tantalum disilicide [P3212, no. 153], Lu_Ta defect, sublattice concentration 1/9 by rev-vdW-DF2 → density of states within about 0.4 eV of the Fermi level 0.267 states/eV per atom
ScY2LaP4 [P2/m, no. 10], Sc_i (q = 0) defect, 32 atoms per supercell by r²SCAN → density of states within about 0.4 eV of the Fermi level 0.246 states/eV per atom
Zr4C3O [Cmmm, no. 65], H_i (q = 0) defect, 32 atoms per supercell by r²SCAN → density of states within about 0.4 eV of the Fermi level 0.239 states/eV per atom
tungsten digermanide [I4/mmm, no. 139], Au_W defect, sublattice concentration 1/9 by r²SCAN+SOC → density of states within about 0.4 eV of the Fermi level 0.232 states/eV per atom
CrB-type yttrium monosilicide [Cmcm, no. 63], Ca_Y defect, sublattice concentration 1/16 by PBEsol → density of states within about 0.4 eV of the Fermi level 0.543 states/eV per atom
Ru2Ca2O7 [Imma, no. 74], Ir_Ru defect (site 1 of 2), sublattice concentration 1/8 by BEEF-vdW (remark: doubtful) → density of states within about 0.4 eV of the Fermi level 0.458 states/eV per atom, spin polarisation near the Fermi level 2.11 %, net spin moment of the cell 4.135 μB, largest spin moment on one atom 1.627 μB
Ga2Ti6C [Fm-3m, no. 225], Al_Ga defect, sublattice concentration 1/8 by HSE06 → density of states within about 0.4 eV of the Fermi level 0.666 states/eV per atom, spin polarisation near the Fermi level -18.97 %, net spin moment of the cell 11.72 μB, largest spin moment on one atom 0.307 μB
Rh4HfLa2Ge3 [P-4m2, no. 115], V_Ge (q = 0) defect (4-fold site), 30 atoms per supercell by r²SCAN+SOC → density of states within about 0.4 eV of the Fermi level 0.519 states/eV per atom
titanium disulphide [P-3m1, no. 164] by LDA → density of states within about 0.4 eV of the Fermi level 0.288 states/eV per atom
ZnRh4Hf2Sc [R-3m, no. 166] by optPBE-vdW → density of states within about 0.4 eV of the Fermi level 0.579 states/eV per atom
Cr4MoNb [F-43m, no. 216] by r²SCAN → density of states within about 0.4 eV of the Fermi level 1.204 states/eV per atom
GaPtBa2 [R3m, no. 160] by PBEsol → density of states within about 0.4 eV of the Fermi level 0.874 states/eV per atom
CdLaMg [Cmcm, no. 63] by BLYP → density of states within about 0.4 eV of the Fermi level 0.757 states/eV per atom
CoRhP [P4/nmm, no. 129], P_Co (q = 0) defect, 24 atoms per supercell by LDA → density of states within about 0.4 eV of the Fermi level 0.559 states/eV per atom
NiFe [R3m] by PBEsol → density of states within about 0.4 eV of the Fermi level 1.160 states/eV per atom, spin polarisation near the Fermi level -29.91 %, largest spin moment on one atom 2.481 μB [experiment: NiFe (alloy, Fm-3m): ordered moment 2.6 μB (for Fe, neutron diffuse scattering)]
ordered YAs0.25Sb0.75 [Cmmm, no. 65], Sn_As defect, sublattice concentration 1/4 by HSE06 → density of states within about 0.4 eV of the Fermi level 0.141 states/eV per atom
AgAu4 [I4/mmm, no. 139], In_Ag defect, sublattice concentration 1/5 by PBEsol → density of states within about 0.4 eV of the Fermi level 0.271 states/eV per atom
Fe2CsSe3 [Cmcm, no. 63] by PBEsol → density of states within about 0.4 eV of the Fermi level 0.721 states/eV per atom, spin polarisation near the Fermi level -6.74 %, largest spin moment on one atom 0.290 μB [experiment: ordered moment 1.77 μB (for Fe, 3 K, neutron powder diffraction)]
In2ZnAg9 [P4/mmm, no. 123] by r²SCAN → density of states within about 0.4 eV of the Fermi level 0.280 states/eV per atom
Mo2TaBC [Pmc21, no. 26] by PBEsol → density of states within about 0.4 eV of the Fermi level 0.508 states/eV per atom, highest zone-centre vibration of the computed cell 599.2 cm⁻¹
Bi6Y5La [C2/m, no. 12], Ge_Bi defect (site 2 of 2), sublattice concentration 1/18 by r²SCAN+D3(BJ)-ATM → density of states within about 0.4 eV of the Fermi level 0.161 states/eV per atom
Sn2Si6C7Ge [Cm, no. 8], V_Si (q = 0) defect (site 3 of 6), 32 atoms per supercell by PBEsol (remark: doubtful: the cell, or its vacuum, may be too small for this result) → density of states within about 0.4 eV of the Fermi level 0.196 states/eV per atom
Ga2AlN2As [Pm], neutral As-on-Ga antisite (site 1 of 4), 24-atom cell by mTASK → density of states within about 0.4 eV of the Fermi level 0.037 states/eV per atom
GaNi2V [I4/mmm, no. 139], Nb_V defect, sublattice concentration 1/8 by r²SCAN → density of states within about 0.4 eV of the Fermi level 0.835 states/eV per atom
rutile VO2 [P42/mnm], S substituting for O, 1 in 16 by r²SCAN-L → density of states within about 0.4 eV of the Fermi level 0.325 states/eV per atom, spin polarisation near the Fermi level 94.02 %, net spin moment of the cell 8 μB, largest spin moment on one atom 1.327 μB
Ca3Cu2Ga9 [Immm], Si substituting for Ga (6-fold site), 11.1% Si by HISS → density of states within about 0.4 eV of the Fermi level 0.213 states/eV per atom
HfTiNbN3 [P3m1], S substituting for N (next to 3 Hf and 3 Nb), 1 in 27 by r²SCAN+rVV10 (remark: doubtful: the result may have an error that comes from the set-up or the analysis) → density of states within about 0.4 eV of the Fermi level 0.390 states/eV per atom
Sr2Pt4Ga3As [C222], neutral Ga vacancy (4-fold site), 30-atom cell by r²SCAN → density of states within about 0.4 eV of the Fermi level 0.365 states/eV per atom
9R-barium ruthenium trioxide [R-3m, no. 166], La_Ba defect (site 2 of 2), sublattice concentration 1/6 by PBEsol → density of states within about 0.4 eV of the Fermi level 0.576 states/eV per atom
CdKCs2F6 [C2/m, no. 12] by r²SCAN → density of states within about 0.4 eV of the Fermi level 0.542 states/eV per atom
CuAg3Ba4 [Pmm2, no. 25], V_Ba (q = 0) defect (next to 7 Ag), 32 atoms per supercell by PBEsol → density of states within about 0.4 eV of the Fermi level 0.732 states/eV per atom
AuCo4Ti [F-43m, no. 216] by MS0 (remark: doubtful) → density of states within about 0.4 eV of the Fermi level 0.833 states/eV per atom, spin polarisation near the Fermi level -47.69 %, largest spin moment on one atom 1.621 μB